Simulation summary

O2 Sn1 Zn1 (space group P4mm, No. 99) / PBE+D3(BJ) (remark: doubtful) / hole effective mass mh* harmonically averaged over directions: 1.020 m_e
2H-AlN / PW91 / volume per atom: 10.7 Å3/atom [expt.: volume 10.43 Å³/atom (diffraction)]
Nb2 O10 Sb1 Ta1 (space group Pm, No. 6) / r2SCAN / heat of formation: -2.60 eV/atom
Hf1 O8 Ti2 Zr1 (space group Cm, No. 8), -3% uniaxial strain along [010], other dimensions held / PBEsol+U / calculated VBM–CBM gap: 3.80 eV
Mg1 Se1 Te1 Zn1 (space group P3m1, No. 156) / MACE-MPA-0 (machine-learned potential) / heat of formation: -0.86 eV/atom
Sb2Se2Te (space group R-3m), -1.5% uniaxial strain along [1-100] / HSE06@PBE / calculated direct gap Eg,dir: 0.425 eV
Ga3As2Sb (space group I-4m2) / r2SCAN / heat of formation: -0.35 eV/atom
Sb2S3, sheet / PBEsol / electron affinity (EA): 4.25 eV
Ge1 Si5 (space group I-4m2, No. 119), at 4 GPa / Tersoff (force field) (remark: without LO-TO splitting) / ω_max(Γ): 554 cm⁻¹
Ge2 S3 Se5 Sn2, 2D sheet, -1.2% biaxial strain in its plane / PBEsol (remark: doubtful) / electron affinity (EA): 5.59 eV
Ni3Si (space group Pm-3m) / PBEsol / density ρ: 8.178 g/cm3 / average nearest-neighbour interatomic distance: 2.447 angstrom / unit-cell edge length a: 3.461 angstrom / mean distance between the silicon site and the 12 closest atoms: 2.447 angstrom [expt.: density 7.91 g/cm³ (X-ray), a = 3.5 Å (L1_2)]
Pt1 Se4 Sn1, 2D sheet / PBEsol / IP: 5.45 eV